Q: What does a learned potential, harmonic, on a structure that the potential relaxed and DFT didn't give for Nb2Bi24O41 (P222, orthorhombic)?
A: The lowest zone-center optical phonon frequency (MLIP, imaginary shown as negative) is 20 1/cm, the ML-potential frequency of the top Gamma-point phonon excluding the LO shift is 813 1/cm, the lowest cell-doubling zone-boundary phonon frequency (MLIP, imaginary modes shown as negative) is -19 1/cm, the MLIP minimum phonon frequency ω_min (negative if imaginary, otherwise 0) is -19 1/cm and the phonon ω_max (MLIP) is 813 1/cm.

Task: estimate the a learned potential, harmonic, on a structure that the potential relaxed and DFT didn't result for NiYC2 (Amm2, orthorhombic) (element: Y).
Answer: lowest zone-center optical phonon frequency (MLIP, imaginary shown as negative) 203 1/cm, ML-potential frequency of the top Gamma-point phonon excluding the LO shift 1361 1/cm, lowest cell-doubling zone-boundary phonon frequency (MLIP, imaginary modes shown as negative) 96 1/cm, MLIP minimum phonon frequency ω_min (negative if imaginary, otherwise 0) 0 1/cm, phonon ω_max (MLIP) 1361 1/cm and average phonon frequency from a machine-learning interatomic potential 404 1/cm

Q: What does a learned potential, harmonic, on a structure that the potential relaxed and DFT didn't give for MoZnO4 (P2/c, monoclinic)?
A: The lowest zone-center optical phonon frequency (MLIP, imaginary shown as negative) is 96 1/cm, the ML-potential frequency of the top Gamma-point phonon excluding the LO shift is 894 1/cm, the lowest cell-doubling zone-boundary phonon frequency (MLIP, imaginary modes shown as negative) is 36 1/cm, the MLIP minimum phonon frequency ω_min (negative if imaginary, otherwise 0) is 0 1/cm, the phonon ω_max (MLIP) is 942 1/cm and the average phonon frequency from a machine-learning interatomic potential is 384 1/cm.
Measurements on it find a highest zone-centre phonon of 878 cm⁻¹ (powder, FT-Raman).

Q: What does a learned potential, harmonic, on a structure that the potential relaxed and DFT didn't give for Ag4BaTe3 (P4/mmm, tetragonal) (element: Te)?
A: The lowest zone-center optical phonon frequency (MLIP, imaginary shown as negative) is 29 1/cm, the ML-potential frequency of the top Gamma-point phonon excluding the LO shift is 145 1/cm, the lowest cell-doubling zone-boundary phonon frequency (MLIP, imaginary modes shown as negative) is -8 1/cm and the phonon ω_max (MLIP) is 151 1/cm.

Task: estimate the a learned potential, harmonic, on a structure that the potential relaxed and DFT didn't result for Ti2Tl2O7 (C2/m, monoclinic).
Answer: lowest zone-center optical phonon frequency (MLIP, imaginary shown as negative) 78 1/cm, ML-potential frequency of the top Gamma-point phonon excluding the LO shift 858 1/cm, lowest cell-doubling zone-boundary phonon frequency (MLIP, imaginary modes shown as negative) 38 1/cm, MLIP minimum phonon frequency ω_min (negative if imaginary, otherwise 0) 0 1/cm, phonon ω_max (MLIP) 957 1/cm and average phonon frequency from a machine-learning interatomic potential 341 1/cm

Task: estimate the a learned potential, harmonic, on a structure that the potential relaxed and DFT didn't result for NbTiB2 (Amm2, orthorhombic).
Answer: lowest zone-center optical phonon frequency (MLIP, imaginary shown as negative) 275 1/cm, ML-potential frequency of the top Gamma-point phonon excluding the LO shift 695 1/cm, lowest cell-doubling zone-boundary phonon frequency (MLIP, imaginary modes shown as negative) 172 1/cm, MLIP minimum phonon frequency ω_min (negative if imaginary, otherwise 0) 0 1/cm, phonon ω_max (MLIP) 713 1/cm and average phonon frequency from a machine-learning interatomic potential 417 1/cm

Task: estimate the a learned potential, harmonic, on a structure that the potential relaxed and DFT didn't result for Ho2O2CN2 (P-3m1, trigonal).
Answer: lowest zone-center optical phonon frequency (MLIP, imaginary shown as negative) 94 1/cm, ML-potential frequency of the top Gamma-point phonon excluding the LO shift 2110 1/cm, lowest cell-doubling zone-boundary phonon frequency (MLIP, imaginary modes shown as negative) 14 1/cm, MLIP minimum phonon frequency ω_min (negative if imaginary, otherwise 0) 0 1/cm, phonon ω_max (MLIP) 2187 1/cm and average phonon frequency from a machine-learning interatomic potential 450 1/cm

Task: estimate the a learned potential, harmonic, on a structure that the potential relaxed and DFT didn't result for LiKSO4 (Pna2_1, orthorhombic).
Answer: lowest zone-center optical phonon frequency (MLIP, imaginary shown as negative) 34 1/cm, ML-potential frequency of the top Gamma-point phonon excluding the LO shift 1223 1/cm, lowest cell-doubling zone-boundary phonon frequency (MLIP, imaginary modes shown as negative) 36 1/cm, MLIP minimum phonon frequency ω_min (negative if imaginary, otherwise 0) 0 1/cm, phonon ω_max (MLIP) 1250 1/cm and average phonon frequency from a machine-learning interatomic potential 470 1/cm